Simulation summary

Within PBE0, Cd1 In4 Sb4 Se1 (space group Cm) is found to have a theoretical largest Eg near the Fermi energy of 0.940 eV and a theoretical energy gap between occupied and unoccupied states of 0.940 eV.

A W-on-Ca substitution in Ca1 In2 Pd4 Y1 (space group P-6m2) (1 out of 4) was studied in PET-MAD-S 1.6 (machine-learned potential), where its substitution energy E_sub equals 3.9 eV.

Within r2SCAN+SOC, a (110)-oriented Au1 Hf1 Pt2 surface (space group P4/mmm) (12.2 Å thick film) is found to have a γ_surf of 1.4 J/m^2.

Within mBEEF, In1 Te4 Tl7 (space group P3m1) (remark: doubtful: it includes the strain energy of another functional's geometry) is found to have a mixing enthalpy with respect to P-3m1 In2Te and P-3m1 Tl2Te of 3.162 meV atom⁻¹.

La3Zn8In3 (space group C2/m) was studied in PBEsol, where its average DOS within approximately ±0.4 eV of the Fermi level equals 0.529 states/eV per atom.

HfTaSe2Te2 (space group P2/m) was studied in HISS, where its average DOS within approximately ±0.4 eV of the Fermi level equals 0.318 states/eV per atom.

Within PBEsol, a neutral Zr-on-Hf antisite in HfZrRuRh (space group F-43m) (32-atom cell, from the pure elements) is found to have a formation enthalpy of 0.2 eV.

Within r2SCAN, a (11-20)-oriented ordered PbSe0.5Te0.5 surface (space group R3m) (4.3 Å thick film) is found to have a γ_surf of 0.3 J/m^2.

Within PET-OMat-S (machine-learned potential), a neutral Cu-site vacancy in Al1 Cu1 Pt1 Zr1 (space group F-43m) (32 atoms per supercell, pure elements as reference) is found to have a formation enthalpy of 0.0 eV.

Within SOGGA, the (100) surface of BiSO (space group I4/mmm) (7.8 Å film) is found to have an electron affinity χ of 3.6 eV.

wolframite-type ScTaO4 was studied in evGW@r2SCAN, where its median optical transition energy E_med equals 10.80 eV.

Within HSE06, Cd2 Hg1 S2 Te1 (space group Imm2) is found to have a formation energy from the elements of -0.6 eV atom⁻¹.

a (0001)-oriented Ag4 Cu1 surface (space group R-3m) (11.4 Å thick film) was studied in HSE06, where its work function φ equals 4.4 eV.

Within optB88-vdW+U, a neutral Cr antisite on the Li site (site 2 of 2) in Cl8 Cr1 Li5 (space group Cmmm) (28-atom supercell) is found to have a total spin moment per cell of 11 μB and a largest atomic spin magnetic moment of 3.827 μB.

a (110)-oriented Al5 Co2 Ir1 Ni2 surface (space group P4mm) (4.1 Å thick film) was studied in HSE06, where its total magnetic moment per atom equals 0.4 μB per atom.

Within HSE06, a (110)-oriented Cr4 Mo3 surface (space group I4/mmm) (6.3 Å thick film) is found to have a theoretical Eg of 0.0 eV.

Within HSE06, a (11-20)-oriented Ag2 Cu4 Pt1 surface (space group R3m) (6.8 Å thick film) (remark: doubtful) is found to have a work function φ of 4.2 eV.

Within HSE12s, a (11-20)-oriented Li2 N2 Ti1 surface (space group P-3m1) (6.1 Å thick film) (remark: doubtful: it includes the strain energy of another functional's geometry) is found to have a γ_surf of 1.6 J/m^2.

Within r2SCAN, K2 Pt1 Sb2 (space group Cmcm) is found to have an average volume per atom of 33 A^3/atom.

Within PBEsol, CoCu2Al3 (space group P3m1) is found to have an average volume per atom of 13 A^3/atom.

As1 Ca1 O8 P1 Sr2 (space group R3m) was studied in evGW@r2SCAN, where its theoretical Eg equals 8.4 eV.

Within r2SCANh, NiAs-type BaO is found to have a theoretical largest Eg near the Fermi energy of 3.641 eV and a theoretical energy gap between occupied and unoccupied states of 3.641 eV. Experiment gives BaO (Fm-3m) a band gap of 4.2 eV (single crystal).

A Ni-on-Mn substitution (site 2 of 2) in Ga1 Ge1 Mn6 (space group P-6m2) (1 out of 18) was studied in PBEsol (remark: doubtful), where its unit-cell edge length a equals 5.082 Å, its c-axis length equals 4.097 Å, its average distance from the dopant site to its 12 nearest neighbors equals 2.534 Å and its per-atom volume change ΔV/V0 equals 1.288 %.

a (11-20)-oriented Cu1 In1 S2 surface (space group R3m) (7.8 Å thick film) was studied in r2SCAN, where its average distance from each atom to its closest neighbor equals 2.309 Å, its z_max − z_min of the slab's atomic positions equals 6.329 Å and its min. internuclear distance equals 2.205 Å.

A W-on-In substitution in chalcopyrite CuInTe2 (dopant: W, 10%) was studied in HSE06, where its theoretical largest Eg near the Fermi energy equals 0.694 eV, its theoretical energy gap between occupied and unoccupied states equals 0.694 eV, its total spin moment per cell equals 1 μB and its largest atomic spin magnetic moment equals 0.747 μB. In experiments on undoped CuInTe2 (I-42d), the band gap is 0.95 eV.

Within r2SCAN, a (110)-oriented Cr1 Mo3 surface (space group P4/mmm) (6.5 Å thick film) is found to have a work function φ of 4.7 eV.

Within r2SCAN+D3(BJ)-ATM, PdSi7O16 (space group P1) (middle pair) is found to have a total spin moment per cell of 2 μB and a largest atomic spin magnetic moment of 0.749 μB.

CaZrNb2O8 (space group I-4m2) was studied in PBEsol, where its elastic-constant Debye temperature TD equals 422.5 K.

The (11-20) surface of K6AsBi (space group P-6m2) (14.9 Å film) was studied in HISS, where its electron affinity χ equals 2.4 eV.

a (100)-oriented Au1 Fe2 Pd8 surface (space group C2/m) (13.2 Å thick film) was studied in PBEsol, where its average DOS within approximately ±0.2 eV of the Fermi level equals 0.795 states/eV per atom and its largest atomic spin magnetic moment equals 3.408 μB.

A C-on-Si substitution in ordered Sn0.125Ge0.625Si0.25 (space group Amm2) (1 out of 8) was studied in PBEsol, where its substitution energy E_sub equals 2.2 eV.

Within GAM, a (010)-oriented Ge4 Si1 Sn1 surface (space group Cm) (6.1-Å-thick slab passivated with hydrogen) is found to have a theoretical Eg of 1.4 eV.